First-principles data

rhombohedral TaBiBa₂O₆ [R3̄], +2.4% biaxial strain in the (10-10) plane, other dimensions held; HSE06@PBE (remark: doubtful: the cells may differ in a second way, such as a distortion that only some of them made, so their differences needn't come from the stated change); calculated E_g (direct) 3.735 eV; vs experiment: TaBiBa2O6 (R-3): band gap 3.2 eV (film, 40 nm, optical absorption)
trigonal LuY₂LaO₆ [P3m1], +3% uniaxial strain along [0001]; HSE06@PBE; calculated E_g (direct) 5.986 eV
cuprite (Cu₂O), +4.5% biaxial strain in the (001) plane; HSE06 hybrid DFT; calculated E_g (direct) 1.704 eV; vs experiment: unstrained Cu2O (Pn-3m): band gap 2.17 eV (0 K, direct)
tetragonal Hf₂CaBaO₆ [P4/mmm]; HSEsol; calculated E_g (direct) 5.466 eV
rhombohedral Al₂S₃ [R3̄c], +3% biaxial strain in the (0001) plane; DFT (PBEsol); calculated E_g (direct) 2.580 eV; vs experiment: unstrained Al2S3 (α, P61): band gap 4.1 eV (300 K)
trigonal Zn₂Mg₂S₃Se [P3m1]; HSE06 hybrid DFT; calculated E_g (direct) 3.067 eV
hexagonal InTe [P6₃/mmc], -1.2% biaxial strain in the (0001) plane; DFT-LDA; calculated E_g (direct) 0.359 eV; vs experiment: InTe (P63/mmc): band gap 2.1 eV (film, 1 layer, scanning tunnelling spectroscopy)
monoclinic SnGe₄SeTe₄ [Cm], -1% biaxial strain in the (010) plane; DFT (PBE); calculated E_g (direct) 0.505 eV
rock-salt PbTe [Fm-3m]; PBE0; calculated E_g (direct) 1.634 eV; vs experiment: smallest direct gap 0.32 eV (rocksalt, 300 K)
orthorhombic Zr₂SnMg₃O₉ [Cmmm], at 12 GPa; optB88-vdW; calculated E_g (direct) 1.865 eV
monoclinic GeSiO₄ [P2₁/c]; HSE06@PBE; calculated E_g (direct) 4.964 eV
cubic ZrBaO₃ [Pm3̄m], +2.25% uniaxial strain along [001]; GW (G0W0 from PBEsol); calculated E_g (direct) 4.903 eV; vs experiment: unstrained ZrBaO3 (cubic perovskite, Pm-3m): smallest direct gap 4.89 eV (UV-visible transmittance)
monoclinic GeSi₂O₆ [C2], +1.6% biaxial strain in the (100) plane; GLLB-SC; calculated E_g (direct) 8.225 eV
tetragonal SnO₂ [P4₂/nmc]; B3LYP; calculated E_g (direct) 2.550 eV; vs experiment: SnO2 (rutile, P42/mnm): band gap 3.7 eV (0 K)
monoclinic SnGeSi₆O₁₆ [C2], +2% biaxial strain in the (010) plane; HSE06@PBE; calculated E_g (direct) 5.832 eV
Pb2SbTaO6 [Amm2]; HSE06@PBE; calculated E_g (direct) 1.669 eV
rhombohedral GeSi₇C₈ [R3m], +1.6% biaxial strain in the (0001) plane, other dimensions held; r2SCAN meta-GGA; calculated E_g (direct) 3.180 eV
MgCd2O3 [P-3m1], -2% biaxial strain in the (0001) plane; HSE06@PBE; calculated E_g (direct) 1.905 eV
AlB5N3P3 [Cm], -0.8% biaxial strain in the (001) plane; GFN1-xTB (tight binding); calculated E_g (direct) 1.149 eV
Y3Sc4N7 [R-3m], R-3m order with 14% unlike pairs; r2SCAN meta-GGA; calculated E_g (direct) 0.998 eV
tetragonal InYAg₂Te₄ [I4̄]; r2SCAN meta-GGA; calculated E_g (direct) 1.491 eV
ZrSnS₂Se₂, freestanding sheet; HSE03; calculated E_g (direct) 0.702 eV
zinc-blende ZnSe [F4̄3m]; HSE06@PBE; calculated E_g (direct) 2.355 eV; vs experiment: band gap 2.6 eV (0 K)
tetragonal YGe₂NbO₈ [I4̄]; HSE06@PBE; calculated E_g (direct) 5.052 eV
ScInGa2O6 [P3m1], at 2 GPa; HSEsol; calculated E_g (direct) 3.637 eV
BaSrZrTiO6 [F-43m]; DFT (PBE); calculated E_g (direct) 2.423 eV
CsKH6SnO6 [R3]; HSE06@PBE; calculated E_g (direct) 5.525 eV
CuAu-ordered AlGaN₂, +3% uniaxial strain along [001]; GW (G0W0 from PBE); calculated E_g (direct) 3.945 eV
orthorhombic AlGaInP₃ [Imm2]; DFT (PBEsol); calculated E_g (direct) 1.423 eV
tetragonal Na₄SSe [P4/mmm], +2% biaxial strain in the (001) plane; GW (G0W0 from PBE); calculated E_g (direct) 3.787 eV
rhombohedral GaP [R3̄m]; DFT (PBE); calculated E_g (direct) 1.135 eV; vs experiment: GaP (F-43m): smallest direct gap 2.78 eV (298 K, at zone centre)
trigonal AlInCu₂O₄ [P3̄m1]; HSE06 hybrid DFT; calculated E_g (direct) 3.172 eV